Calculated properties

Within PBEsol, Li3Ti3Ir3SnSi2 (space group #44) ((100) in-plane biaxial strain of +2.25%) is found to have a lowest zone-center optical phonon frequency (negative if imaginary) of 97.02 1/cm.
Within r2SCAN+D3(BJ), 2H-WS2 (space group P63/mmc) (-1.5% uniaxial strain along [1-100]) is found to have a lowest zone-center optical phonon frequency (negative if imaginary) of 25.91 1/cm, an isotropic average of the lattice thermal conductivity tensor at 300 K of 133.9 W/(m·K), a lattice thermal conductivity κ_⊥ (normal to c) at 300 K of 199.2 W/(m·K), a phonon thermal conductivity along the c-axis at 300 K of 3.398 W/(m·K) and an isotopically pure lattice thermal conductivity κ_pure at 300 K, averaged over x, y and z of 183.5 W/(m·K). In the lab, unstrained WS2 (P63/mmc) shows a thermal conductivity of 53 W/(m K) (bilayer), a thermal conductivity of 124 W/(m K) (in the basal plane, 295 K) and a thermal conductivity of 2.9 W/(m K) (along c, 295 K, frequency-domain thermoreflectance).
Within PBEsol, ZrRu2Si (space group #225) (P = 6 GPa) (remark: without LO-TO splitting) is found to have a highest phonon wavenumber at q = 0 (without LO–TO splitting) of 273 1/cm.
Ca2MgTe3 (space group #164) was studied in r²SCAN, where its unit cell dimension a equals 4.406 Å, its c equals 10.83 Å, its ρ equals 4.443 g/cm³ and its mean NN distance equals 3.092 Å.
Within r²SCAN, InGa2AlO6 (space group R-3) (at 2.5 GPa) is found to have a ΔV/V_0 of -1.307 %.
ZrTi2S5Se (space group Cm) (on the lattice of ZrSn2S5Se) was studied in rVV10, where its lowest zone-center optical phonon frequency (negative if imaginary) equals -94.92 1/cm.
Within optPBE-vdW, Ba3Pd3Zn3Ga2Si (space group #8) is found to have a formation energy from the elements of -0.50 eV atom⁻¹.
InGa2AlSb4 (space group #38) was studied in MS-B86bl, where its volume per atom equals 30.9 Å^3/atom.
AlGaV2O8 (space group #8) was studied in WC, where its formation energy from the elements equals -2.47 eV atom⁻¹.
Within HSE06, KInRuH6 (space group #149) is found to have a lowest zone-center optical phonon frequency (negative if imaginary) of 75.42 1/cm.
Ag2ZnSiS4 (space group I-4) was studied in r2SCANh, where its calculated energy gap equals 2.81 eV. Measurements on Ag2ZnSiS4 (Pc) find an optical gap of 3.28 eV (at an unstated temperature, by diffuse reflectance spectroscopy).
Cs2HfF6 (space group #225) was studied in LDA, where its bulk modulus K equals 23 GPa.
Within HSE06, Mg4Pt3AuGa2 (space group C2) (+2% biaxial strain in the (001) plane) is found to have a DOS within ~0.2 eV of E_F of 0.258 states/eV per atom, an E_strain of 6.979 meV per atom and a mean biaxial stress (tension positive) of 3.211 GPa.
Within rMGGAC, Ir4NiSi2 (space group #166) ((0001) in-plane biaxial strain of +3%) is found to have a DOS within ~0.2 eV of E_F of 0.561 states/eV per atom.
cubic V3Si (uniaxially strained by +0.8% along [111]) was studied in PBEsol, where its calculated energy gap equals 0.00 eV. As measured, unstrained V3Si (Pm-3n) has a band gap of 0 eV (a metal, no gap).
Within PET-MAD-S 1.6 (machine-learned potential), TiTa2 (space group #139) is found to have a volume per atom of 17.8 Å^3/atom.
Within LDA, Ta2O5 (space group #65) (P = 6 GPa) is found to have a volume per atom of 13.2 Å^3/atom. In the lab, Ta2O5 (Pmmm) at ambient pressure shows a volume of 12.73 Å³/atom (diffraction).
TiWCN (space group #109) was studied in PBEsol, where its lowest zone-center optical phonon frequency (negative if imaginary) equals 89.45 1/cm.
LiZnSH (space group #166) was studied in MS0, where its volume per atom equals 14.5 Å^3/atom.
antiperovskite Ca3PbO was studied in r²SCAN, where its unit cell dimension a equals 4.837 Å, its ρ equals 5.040 g/cm³, its mean NN distance equals 2.619 Å and its Pb–neighbour distance averaged over the 12 closest atoms equals 3.420 Å. In experiments on it, a = 4.85 Å (single crystal, 295 K, single-crystal X-ray diffraction).
YVO4 (space group #141) ((001) in-plane biaxial strain of -3%) was studied in r²SCAN, where its calculated direct band gap equals 3.320 eV. In experiments on YVO4 (I41/amd), the optical gap is 3.78 eV (at an unstated temperature, by optical absorption, on a single crystal).
In5P2Sb3 (space group #160) was studied in PBEsol, where its calculated energy gap equals 0.00 eV.
Ag3IrAu2 (space group #123) was studied in r²SCAN, where its volume per atom equals 16.7 Å^3/atom.
K2HfWO6 (space group #225) was studied in MS-B86bl, where its volume per atom equals 13.2 Å^3/atom.